ScHfSn (space group P4/nmm) by DFT-r2SCAN => resistivity from phonons at 300 K (in the basal plane) 29.63 μΩ cm, resistivity from phonons at 300 K (along c) 97.61 μΩ cm, electron-phonon coupling constant λ 0.257, electrons' mean free path at 300 K 6.904 nm
hexagonal OsB2 by DFT-r2SCAN => resistivity from phonons at 300 K (in the basal plane) 71.53 μΩ cm, resistivity from phonons at 300 K (along c) 28.74 μΩ cm, electron-phonon coupling constant λ 0.659, electrons' mean free path at 300 K 3.771 nm [experiment: OsB2 (orthorhombic, Pmmn): resistivity = 36 μΩ cm (ceramic, 300 K, four-probe ac resistivity), electron–phonon coupling constant = 0.41 (ceramic, by McMillan's formula, heat capacity and Tc)]
Mg3Y3CuSi2 (space group P-62m) by DFT-PBEsol (remark: doubtful) => resistivity from phonons at 300 K (in the basal plane) 86.65 μΩ cm, resistivity from phonons at 300 K (along c) 36.85 μΩ cm, electron-phonon coupling constant λ 0.137, electrons' mean free path at 300 K 12.19 nm
NbAl5 (space group R-3c) by DFT-r2SCAN => resistivity from phonons at 300 K (in the basal plane) 15.00 μΩ cm, resistivity from phonons at 300 K (along c) 11.82 μΩ cm, electron-phonon coupling constant λ 0.179, electrons' mean free path at 300 K 18.10 nm
Sc3Pd2Mg (space group P4/mmm), lattice parameters set to Sc3Pd2Zn values by DFT-PBEsol => resistivity from phonons at 300 K (in the basal plane) 21.36 μΩ cm, resistivity from phonons at 300 K (along c) 61.83 μΩ cm, electron-phonon coupling constant λ 0.458, electrons' mean free path at 300 K 4.664 nm
AuInSn (space group P42/mmc) by DFT-r2SCAN => resistivity from phonons at 300 K (in the basal plane) 13.09 μΩ cm, resistivity from phonons at 300 K (along c) 14.54 μΩ cm, electron-phonon coupling constant λ 0.497, electrons' mean free path at 300 K 10.22 nm
Ta2Ti2GeSi (space group P4mm), lattice parameters set to Ta2V2GeSi values by DFT-r2SCAN => resistivity from phonons at 300 K (in the basal plane) 13.66 μΩ cm, resistivity from phonons at 300 K (along c) 37.73 μΩ cm, electron-phonon coupling constant λ 0.282, electrons' mean free path at 300 K 7.731 nm
Zr2GaC (space group R3m) by DFT-r2SCAN (remark: doubtful) => resistivity from phonons at 300 K (in the basal plane) 24.49 μΩ cm, resistivity from phonons at 300 K (along c) 172.9 μΩ cm, electron-phonon coupling constant λ 0.535, electrons' mean free path at 300 K 6.761 nm
Sc3CoAl3Sn2 (space group P-62m) by DFT-r2SCAN => resistivity from phonons at 300 K (in the basal plane) 25.67 μΩ cm, resistivity from phonons at 300 K (along c) 32.00 μΩ cm, electron-phonon coupling constant λ 0.211, electrons' mean free path at 300 K 9.729 nm
CsCu4S3 (space group P4/mmm) by DFT-PBEsol (remark: doubtful) => resistivity from phonons at 300 K (in the basal plane) 60.51 μΩ cm, resistivity from phonons at 300 K (along c) 770.7 μΩ cm, electron-phonon coupling constant λ 0.801, electrons' mean free path at 300 K 3.563 nm
Ta2Mo3Ni (space group R-3m) by DFT-r2SCAN (remark: doubtful) => resistivity from phonons at 300 K (in the basal plane) 72.69 μΩ cm, resistivity from phonons at 300 K (along c) 94.80 μΩ cm, electron-phonon coupling constant λ 1.058, electrons' mean free path at 300 K 1.369 nm
ScTe (space group P-6m2) by DFT-PBEsol => resistivity from phonons at 300 K (in the basal plane) 37.19 μΩ cm, resistivity from phonons at 300 K (along c) 46.36 μΩ cm, electron-phonon coupling constant λ 0.399, electrons' mean free path at 300 K 3.286 nm
Ti4N2AsSb (space group P-6m2) by DFT-r2SCAN => resistivity from phonons at 300 K (in the basal plane) 34.04 μΩ cm, resistivity from phonons at 300 K (along c) 38.08 μΩ cm, electron-phonon coupling constant λ 0.574, electrons' mean free path at 300 K 4.478 nm
PtAgCu2 (space group P4mm), lattice parameters set to NiAgCu2 values by DFT-PBEsol (remark: doubtful) => resistivity from phonons at 300 K (in the basal plane) 2.731 μΩ cm, resistivity from phonons at 300 K (along c) 3.178 μΩ cm, electron-phonon coupling constant λ 0.139, electrons' mean free path at 300 K 31.60 nm
Sc3CoAl3Si2 (space group P-62m) by DFT-r2SCAN => resistivity from phonons at 300 K (in the basal plane) 31.31 μΩ cm, resistivity from phonons at 300 K (along c) 29.08 μΩ cm, electron-phonon coupling constant λ 0.225, electrons' mean free path at 300 K 9.723 nm
SrCu2Si (space group P63/mmc), lattice parameters set to CaCu2Si values by DFT-PBEsol => resistivity from phonons at 300 K (in the basal plane) 9.733 μΩ cm, resistivity from phonons at 300 K (along c) 31.79 μΩ cm, electron-phonon coupling constant λ 0.280, electrons' mean free path at 300 K 12.43 nm
CuAl7 (space group P4/mmm) by DFT-PBEsol => resistivity from phonons at 300 K (in the basal plane) 4.322 μΩ cm, resistivity from phonons at 300 K (along c) 5.177 μΩ cm, electron-phonon coupling constant λ 0.450, electrons' mean free path at 300 K 14.07 nm
Ti4C3 (space group I4/mmm) by DFT-PBEsol => resistivity from phonons at 300 K (in the basal plane) 31.49 μΩ cm, resistivity from phonons at 300 K (along c) 26.45 μΩ cm, electron-phonon coupling constant λ 0.292, electrons' mean free path at 300 K 8.320 nm
YHfCu4 (space group P4/mmm) by DFT-r2SCAN => resistivity from phonons at 300 K (in the basal plane) 17.55 μΩ cm, resistivity from phonons at 300 K (along c) 58.09 μΩ cm, electron-phonon coupling constant λ 0.233, electrons' mean free path at 300 K 9.553 nm
ZrTiPt (space group I4mm) by DFT-r2SCAN => resistivity from phonons at 300 K (in the basal plane) 23.49 μΩ cm, resistivity from phonons at 300 K (along c) 35.60 μΩ cm, electron-phonon coupling constant λ 0.524, electrons' mean free path at 300 K 5.213 nm
AlZr (space group P-3m1) by DFT-r2SCAN (remark: doubtful) => resistivity from phonons at 300 K (in the basal plane) 41.06 μΩ cm, electron-phonon coupling constant λ 0.953 [experiment: AlZr (Cmcm): resistivity = 105 μΩ cm (293 K)]
HfTiPdCu (space group P4mm) by DFT-r2SCAN => resistivity from phonons at 300 K (in the basal plane) 19.81 μΩ cm, resistivity from phonons at 300 K (along c) 23.05 μΩ cm, electron-phonon coupling constant λ 0.339, electrons' mean free path at 300 K 6.679 nm
NbTaAl6 (space group P4/mmm) by DFT-PBEsol (remark: doubtful) => resistivity from phonons at 300 K (in the basal plane) 27.39 μΩ cm, resistivity from phonons at 300 K (along c) 22.64 μΩ cm, electron-phonon coupling constant λ 0.099, electrons' mean free path at 300 K 32.42 nm
AuNiTe2 (space group R-3m), on the lattice of AgNiTe2 by DFT-PBEsol => resistivity from phonons at 300 K (in the basal plane) 19.86 μΩ cm, resistivity from phonons at 300 K (along c) 26.75 μΩ cm, electron-phonon coupling constant λ 0.795, electrons' mean free path at 300 K 4.397 nm